With r²SCAN, we obtain for Fe6Cu3PdNi2 [#123] an average DOS within approximately ±0.4 eV of the Fermi level of 0.625 states/eV per atom, a spin polarisation of the electronic states near the Fermi level of -56.98 % and a maximum spin magnetic moment on a single atom of 3.042 μ_B.

Calculations on Zr2RuPt3Si4 [#115] (at a pressure of 5 GPa) with MS-PBEl yield a calculated Eg of 0.00 eV.

Calculations on ordered YSc0.5Al0.5N2 [#12] (uniaxially strained by +1% along [010]) with LDA (VWN) yield a calculated minimum direct energy gap of 1.146 eV.

With HSE, we obtain for Cu2ZnGa2S5 [Cm] (+1.2% biaxial strain in the (010) plane) a calculated minimum direct energy gap of 1.663 eV.

Calculations on ordered In0.5Al0.5S0.25Te0.75 [#156] with PBEsol+D3(BJ) yield an electron band mass of 0.16 mₑ.

Calculations on carbonyl sulfide [#160] (at a pressure of 1.5 GPa) with r2SCAN+D3(BJ) (remark: without LO-TO splitting) yield a highest-frequency Γ mode without LO–TO splitting of 2050 cm^-1. In the lab, COS (R3m) shows a highest zone-centre phonon of 2004 cm⁻¹ (film, 65 K, infrared transmission at normal incidence).

With WC, we obtain for Ru2Al3 [#139] (uniaxially strained by -0.75% along [100]) (remark: doubtful: the average over energy may be far from the value at the Fermi level itself, and can even change the other way) an average DOS within approximately ±0.2 eV of the Fermi level of 0.267 states/eV per atom.

Calculations on Sr2CrNbO6 [#225] (moments aligned ferromagnetically) with PBEsol+U yield a net spin moment of 0.30 μB/atom.

Calculations on CdAg3 [#194] ((0001) in-plane biaxial strain of -0.75%) with MVS yield an average DOS within approximately ±0.2 eV of the Fermi level of 0.236 states/eV per atom.

With GGA-PBEsol, we obtain for CsGaCl3 [#221] (initialized in Pm-3m symmetry) a Poisson's ratio (Voigt–Reuss–Hill average) of 0.298, a longitudinal wave velocity of the polycrystalline aggregate of 3.885 km s⁻¹, a transverse acoustic velocity vT in polycrystalline form of 2.083 km s⁻¹ and a θD from elastic constants of 232.6 K.

With DFT-LDA, we obtain for YNiAl3 [#62] (uniaxially strained by +1.5% along [010]) a calculated Eg of 0.00 eV.

Calculations on SnBe3S3Se [#25] with mBEEF yield an E_f of -0.73 eV/atom.